DFT results

Within DFT-PBE, TiTa2IrCo8 [Cm] is found to have a calculated band gap of 0.00 eV.
Co₂AgCu [P2/m, no. 10] (+0.75% biaxial strain in the (001) plane) was studied in PET-OMat-S (machine-learned potential), where its volume per atom equals 13.1 Å³/atom.
Within WC, LaZn₂GaAs [P4/nmm, no. 129] is found to have an average DOS within approximately ±0.2 eV of the Fermi level of 0.281 states/eV per atom.
Pb₄SeSTe₂ [P2/m, no. 10] was studied in HSEsol, where its calculated band gap equals 0.77 eV.
HfCoNiSi₂ [I4̄m2, no. 119] (+1.5% biaxial strain in the (100) plane, other dimensions held) was studied in DFT (LDA), where its calculated band gap equals 0.00 eV.
Within DFT-PBE, rock-salt lanthanum monoantimonide (remark: without LO-TO splitting) is found to have a highest optical phonon frequency at Γ of 118 cm-1.
Zr₂PtCu [P4/mmm, no. 123] was studied in DFT-PBEsol, where its average DOS within approximately ±0.2 eV of the Fermi level equals 0.894 states/eV per atom and its average electron speed at the Fermi level equals 3.759 10⁵ m/s.
Within HSE06@PBE, indium pyrosilicate (In₂Si₂O₇) [Fd3̄m, no. 227] is found to have a calculated minimum direct energy gap of 4.246 eV.
Within PET-OMat-S (machine-learned potential), ThFe₂ [Fd3̄m, no. 227] is found to have an aggregate compressional wave velocity VP of 2.755 km s⁻¹, a shear sound speed (polycrystalline) of 1.071 km s⁻¹ and a ΘD (elastic) of 141.5 K.
TiTaSi₄ [P2₁/m, no. 11] (P21/m order with 33% unlike pairs) was studied in DFT (LDA), where its E_f equals -0.52 eV per atom.
hexagonal tungsten monocarbide (-2% biaxial strain in the (0001) plane) was studied in DFT-PBE, where its volume per atom equals 10.2 Å³/atom. Experiment gives unstrained WC (P-6m2) a volume of 10.38 Å³/atom (diffraction).
Co₃Pt₃PdZn [P4mm, no. 99] was studied in DFT (LDA), where its average DOS within approximately ±0.2 eV of the Fermi level equals 1.044 states/eV per atom, its near-EF spin polarization equals -61.61 % and its max. atomic spin moment ms equals 1.816 Bohr magnetons.
Within GW (G0W0 from LDA), Sr₃SiSe [P3m1, no. 156] (at 2 GPa) is found to have a calculated minimum direct energy gap of 1.127 eV.
Within revPBE, ordered Sn₀.₂₅Si₀.₇₅ [P3m1, no. 156] (-0.8% biaxial strain in the (0001) plane) is found to have an energy relative to the unstrained structure of 1.517 meV/atom and a ⟨σ∥⟩ (tension positive) of -1.243 GPa.
AlCN₂ [P6₃/mmc, no. 194] was studied in DFT-PBEsol, where its crystallographic density Dx equals 3.125 g/cm^3, its average nearest-neighbour interatomic distance equals 1.467 Å, its lattice constant a equals 2.943 Å, its lattice parameter c equals 9.491 Å and its average nearest-neighbor distance at the 6-coordinate Al site equals 2.018 Å.
Within DFT-PBEsol, Sr2TiSnO6 [I4/m] (remark: doubtful) is found to have a hole effective mass (harmonic mean over directions) of 1.703 m0.